AgAu5Cd2 [I4/mmm] by PET-MAD-S 1.6 (machine-learned potential) -> bulk modulus K 105 GPa
tetragonal Zn3Cu2Ta [P4/mmm] by DFT-r2SCAN -> electron-phonon resistivity at 300 K 10.9 micro-ohm cm
RuNiAl2 [Cmmm] by DFT-r2SCAN -> DOS within ~0.2 eV of E_F 0.218 states/eV per atom
tetragonal La2CaSbN [P4/mmm] by DFT-PBEsol -> elastic tensor component C33 125.5 GPa, elastic tensor component C44 45.78 GPa, ħω_p (directional average) 4.340 eV, bare in-plane plasma frequency ω_p,ab 4.290 eV, Drude plasma frequency for light polarized along c 4.439 eV, mean ρ_0 × λ over crystal directions 14.23 10⁻¹⁶ Ω m²
trigonal Zn2OCl2 [P-3m1] by SevenNet-0+D3(BJ) (machine-learned potential) -> V/N 16.1 Å3/atom
monoclinic Nb2SnO6 [C2/c], ε_biax = -1.5% in the (001) plane by DFT-PBEsol (remark: without LO-TO splitting) -> highest optical phonon frequency at Γ 887 1/cm
trigonal ZnMg2P2 [P3m1] by DFT-HSE06 -> calculated band gap 1.65 eV
rocksalt HfN [Fm-3m] by DFT-HSE06 -> V/N 11.5 Å3/atom; vs lab value: volume 11.53 Å³/atom (diffraction)
tetragonal Pb3CGe2 [I-4m2] by DFT (LDA) -> bulk modulus K 60 GPa
Li4NCl [R-3m], -0.5% biaxial strain in the (0001) plane by GLLB-SC (remark: doubtful) -> direction-averaged hole mass m_h (harmonic mean) 1.370 m₀
CaYAgS3 [C2/m] by DFT-HSE06 (remark: without LO-TO splitting) -> highest optical phonon frequency at Γ 323 1/cm
monoclinic BiSbTe2Cl2 [Pm] by vdW-DF3-opt2 -> V/N 31.7 Å3/atom